Calculations on Al2GeTe (space group I-42d) with HSE06 yield a calculated band gap of 1.63 eV.
Calculations on InAg2Cl3 (space group Immm) with rMS-RPBEl (remark: doubtful: it relaxed to a cell whose proportions differ from the given one's by over 8%) yield a calculated band gap of 2.26 eV.
With HSEsol, we obtain for Sn2PtTi6 (space group P-62m) a calculated band gap of 0.00 eV.
Calculations on BiMgPbH (space group P4/nmm) with HSE06 yield a calculated band gap of 0.00 eV.
With LDA, we obtain for ZnAuZrMg (space group F-43m) a calculated band gap of 0.00 eV.
Calculations on V2S5 (space group C2/c) (using the Ta2S5 cell parameters) with HSE06 yield a calculated band gap of 0.00 eV.
In the lab, unstrained MgSe (zinc blende, F-43m) shows a band gap of 4.05 eV (300 K). Calculations on MgSe (space group P4_2/mnm) (shear strain of +1.12% between the [001] and [110] directions) with r2SCAN yield a calculated band gap of 3.29 eV.
With HISS, we obtain for NbW4 (space group I4/m) a calculated band gap of 0.00 eV.
Calculations on shirokshinite (Mg2NaKSi4O10F2) (-4.5% uniaxial deformation along [100], cell otherwise fixed) with HSE06 yield a calculated band gap of 7.42 eV.
Measurements on ZrLi2O3 (C2/c) find a smallest direct gap of 5.5 eV (powder, UV-vis diffuse reflectance). Calculations on ZrLi2O3 (space group Cmmm) with HSE06 yield a calculated band gap of 5.15 eV.
With HSE06, we obtain for NbLaSr2O6 (space group Fm-3m) a calculated band gap of 4.56 eV.
With HISS, we obtain for ZnCuTi (space group P4mm) (using the TiRhZn cell parameters) a calculated band gap of 0.00 eV.
Measurements on ZnS (F-43m) find a band gap of 3.6 eV (sphalerite). With HSE06, we obtain for zinc blende ZnS (space group F-43m) a calculated band gap of 3.39 eV.
Calculations on MoTiZr (space group I4mm) with HSE06 yield a calculated band gap of 0.00 eV.
With DSH, we obtain for ZnSiN2 (space group R-3m) a calculated band gap of 4.00 eV.
As measured, CdCu2SiS4 (Pmn21) has a band gap of 2.45 eV (orthorhombic). With GW (G₀W₀@r2SCAN), we obtain for wurtzite-stannite CdCu2SiS4 (remark: doubtful: the differences between the cells may be largely numerical noise or rounding) a calculated band gap of 1.92 eV.
Calculations on Zn3Cd2S2Se3 (space group Imm2) ((001) biaxial strain, ε = +1%) with RS-DDH yield a calculated band gap of 2.11 eV.
With HSE06, we obtain for TaBiCaBaO6 (space group R3) a calculated band gap of 4.04 eV.
With r2SCAN, we obtain for CaGeO3 perovskite (space group Pnma) (-2.25% biaxial strain in the (100) plane, other dimensions held) a calculated band gap of 3.42 eV.
Calculations on Au2ZnSiTe4 (space group I-4) with PBEsol yield a calculated band gap of 0.00 eV.
Calculations on RbK3Zn2As2H2 (space group Pm) (-3.6% uniaxial strain along [001]) with EV93 yield a calculated band gap of 2.16 eV.
With TPSSh, we obtain for AlInSc2N4 (space group P4mm) ((001) biaxial strain, ε = +2.25%) a calculated band gap of 1.02 eV.
In experiments on unstrained Hf3N4 (cubic (c-Hf3N4), I-43d), the band gap is 1.8 eV. Calculations on cubic Hf3N4 (space group I-43d) (-1.5% strain applied along the [110] axis) with rMGGAC yield a calculated band gap of 1.50 eV.
Measurements on SnO (P4/nmm) find a band gap of 0.7 eV. Calculations on SnO (space group Pca2_1) with LDA+U yield a calculated band gap of 1.48 eV.
In experiments on unstrained BeTe (zinc blende, F-43m), the band gap is 2.8 eV (300 K, indirect, optical reflection). Calculations on B3 BeTe (shear strain of +4.5% between the [110] and [001] directions) with PBEsol yield a calculated band gap of 1.59 eV.
With PBEsol+SOC, we obtain for NaPtAgGe2 (space group I-4m2) a calculated band gap of 0.00 eV.
Calculations on Zn3Mg2SeTe4 (space group R3m) with HSE06 yield a calculated band gap of 2.21 eV.
Calculations on Al2InAsSb2 (space group P3m1) with evGW0@r2SCAN yield a calculated band gap of 0.65 eV.
With HSE06, we obtain for Ti4N3O (space group Cmmm) a calculated band gap of 0.00 eV.
With r2SCAN, we obtain for GaHg2CuSe4 (space group I-4) (shear strain of +1.5% between the [110] and [001] directions) a calculated band gap of 0.00 eV.
With r2SCAN, we obtain for Ag2O3 (space group Fdd2) (+1.5% strain applied along the [001] axis) a calculated band gap of 0.71 eV.
Calculations on CoNaO2 (space group P4/nmm) with HISS (remark: not the ground state) yield a calculated band gap of 3.58 eV.